Within PBEsol, zinc telluride [No. 181] (+2.25% strain applied along the [0001] axis) is found to have a volume of 25 Å³ per atom. In the lab, unstrained ZnTe (F-43m) shows a volume of 28.22 Å³/atom (diffraction).